When RhPt3O8 (P2/m, no. 10) is calculated with DFT-PBE (remark: doubtful), the DOS within ~0.4 eV of EF is 0.341 states/eV per atom and the near-EF spin polarization is -18.93 %.
When GdRu2 (Fd-3m) is calculated with DFT-PBEsol (remark: not the ground state), the mass per unit volume is 11.46 g/cm^3, the ⟨dNN⟩ is 2.793 Å, the unit-cell parameter a is 7.469 Å and the ⟨d⟩ from the Ru site to its 6 NNs is 2.641 Å.
When Nb4AlTe8 (F-43m, no. 216) is calculated with DFT-PBE (remark: doubtful), the DOS within ~0.4 eV of EF is 0.539 states/eV per atom.
When Zr2TiPtSi4 (Pm, no. 6) (ε_biax = +1% in the (100) plane) is calculated with DFT-PBE, the mean atomic volume is 16.5 Å^3/atom.
When Ga2Al3P3As2 (R3m, no. 160) is calculated with GFN1-xTB (tight binding), the elastic tensor component C44 is 29.59 GPa.
We ran DFT (LDA) on tantalum(V) nitride (Imm2, no. 44) (ε_biax = -1.5% in the (001) plane) and found that its electron effective mass m* is 1.16 m0.
When TiTaNbCo9 (P4mm, no. 99) (ε_biax = +3% in the (110) plane) is calculated with PW91, the DOS within ~0.4 eV of EF is 1.185 states/eV per atom.
We ran revPBE on cesium silver indium chloride double perovskite (P = 2 GPa) and found that its calculated lowest direct bandgap is 1.102 eV.
We ran WC on B5AlSb6 (P3m1, no. 156) and found that its DOS within ~0.4 eV of EF is 0.112 states/eV per atom.
When TiNbAlC (P-3m1, no. 164) (ε_biax = +0.75% in the (0001) plane) is calculated with RPBE, the DOS within ~0.2 eV of EF is 0.316 states/eV per atom.
We ran SevenNet-l3i5 (machine-learned potential) on CdCuO2 (P-4m2, no. 115) and found that its elastic tensor component C44 is 14.24 GPa, its Poisson's ratio from the Hill-averaged bulk and shear moduli is 0.351, its polycrystalline longitudinal sound velocity is 4.103 km/s, its polycrystalline transverse sound velocity is 1.964 km/s and its θD from the mean sound velocity is 285.1 K.
We ran WC on Fe3Co2Ni (P4/mmm) and found that its DOS within ~0.2 eV of EF is 0.999 states/eV per atom, its near-EF spin polarization is -71.59 % and its maximum local spin moment is 2.739 μB.
When In2GaAlSb4 (P-4m2, no. 115) (ε_biax = +1.2% in the (001) plane) is calculated with DFT-PBEsol (remark: doubtful: the gap is so narrow that the bands may be crossed or inverted), the calculated lowest direct bandgap is 0.027 eV.
When In3AlN4 (P3m1, no. 156) is calculated with SevenNet-l3i5+D3(BJ) (machine-learned potential), the arithmetic mean of the Voigt and Reuss shear moduli is 57.23 GPa, the Hill-averaged Young's modulus is 151.4 GPa, the elastic tensor component C11 is 224.1 GPa, the elastic tensor component C12 is 111.6 GPa, the elastic tensor component C13 is 89.55 GPa and the elastic tensor component C33 is 253.7 GPa.
When Ti8CN3 (P2/m, no. 10) (P = 6 GPa) is calculated with DFT-r2SCAN, the DOS within ~0.4 eV of EF is 0.479 states/eV per atom.
We ran DFT-PBEsol on CuAu-ordered InGaSb2 and found that its ΔHf is -0.08 eV per atom.
When In2Ga3AlN6 (Pm, no. 6) (under biaxial strain of +1.5% in the (001) plane, other dimensions fixed) is calculated with PET-OMat-S (machine-learned potential), the strain energy per atom is 6.454 meV atom⁻¹ and the average in-plane normal stress (+ tensile, − compressive) is 5.068 GPa.
When TiTaSiGe (Cm) (+3.6% shear strain between [001] and [010]) is calculated with revPBE, the DOS within ~0.2 eV of EF is 0.498 states/eV per atom, the average vF is 4.346 10⁵ m/s, the strain energy per atom is 3.543 meV atom⁻¹ and the τ is 1.853 GPa.
When AgZr2 (Fmmm, no. 69) is calculated with DFT-PBE, the unit-cell parameter a is 4.607 Å, the lattice parameter b is 4.614 Å, the cell parameter along the c axis is 12.13 Å, the mass per unit volume is 7.477 g/cm^3 and the ⟨dNN⟩ is 3.039 Å.
We ran PBE+D3(BJ) on Ba2C (R-3m, no. 166) and found that its average vF is 1.635 10⁵ m/s.
When Cd2ZnTe3 (Imm2, no. 44) (-0.75% uniaxial deformation along [001]) is calculated with bond-order (force field) (remark: without LO-TO splitting), the maximum zone-center phonon frequency (no LO-TO splitting) is 234 1/cm.
When Fe6CoPd (Amm2) is calculated with DFT-PBEsol, the longest Pd bond length in the first coordination shell is 2.885 Å.
When WTeO6 (P4/mmm, no. 123) is calculated with MACE-MPA-0 (machine-learned potential), the arithmetic mean of the Voigt and Reuss shear moduli is 111.1 GPa, the Hill-averaged Young's modulus is 272.8 GPa, the elastic tensor component C11 is 474.5 GPa, the elastic tensor component C12 is 7.38 GPa, the elastic tensor component C13 is 13.37 GPa and the elastic tensor component C33 is 487.4 GPa.
When FeNi3S8 (R-3, no. 148) is calculated with DFT-PBEsol, the mass per unit volume is 4.950 g/cm^3, the ⟨dNN⟩ is 2.177 Å, the unit-cell parameter a is 7.737 Å, the cell parameter along the c axis is 9.483 Å and the ⟨d⟩ from the Ni site to its 6 NNs is 2.313 Å.
When InVP2Cl2 (Amm2, no. 38) is calculated with PBE+D3(BJ), the ΔHf is -0.43 eV per atom.
In the lab, unstrained BaZrO3 (cubic perovskite, Pm-3m) shows a smallest direct gap of 4.89 eV (UV-visible transmittance). We ran GW (G₀W₀@PBE) on cubic perovskite barium zirconate (ε_biax = +1.2% in the (110) plane) and found that its calculated lowest direct bandgap is 4.679 eV.
As measured, ZrO2 (Fm-3m) has a Young's modulus of 200 GPa (cubic, ceramic, 293 K), a C11 of 410 GPa (cubic, single crystal, Y2O3-stabilised, 4-20 wt% Y2O3), a C12 of 110 GPa (cubic, single crystal), a C44 of 60 GPa (cubic, single crystal) and a Poisson's ratio of 0.31 (cubic, 298 K). As measured, ZrO2 (baddeleyite, P21/c) has a shear modulus of 97 GPa. We ran PET-OMat-S (machine-learned potential) on cubic zirconia (Fm-3m, no. 225) and found that its arithmetic mean of the Voigt and Reuss shear moduli is 104.5 GPa, its Hill-averaged Young's modulus is 273.1 GPa, its elastic tensor component C11 is 519.0 GPa, its elastic tensor component C12 is 93.87 GPa, its elastic tensor component C44 is 62.14 GPa and its Poisson's ratio from the Hill-averaged bulk and shear moduli is 0.307.
We ran LAK on MnCoNi6 (P4/mmm, no. 123) (ε_biax = +1.6% in the (001) plane) and found that its net magnetization is 1.29 μB per atom.
When Rb2Se5 (P212121, no. 19) is calculated with HSE06@PBE, the calculated bandgap energy is 1.85 eV.
When platinum silicide (P213, no. 198) is calculated with WC, the DOS within ~0.2 eV of EF is 0.222 states/eV per atom.
We ran DFT-r2SCAN on ZrOTe (F-43m, no. 216) and found that its ΔHf is -0.98 eV per atom.
We ran RPBE on CoHf2 (Fm-3m) (remark: without LO-TO splitting) and found that its maximum zone-center phonon frequency (no LO-TO splitting) is 196 1/cm.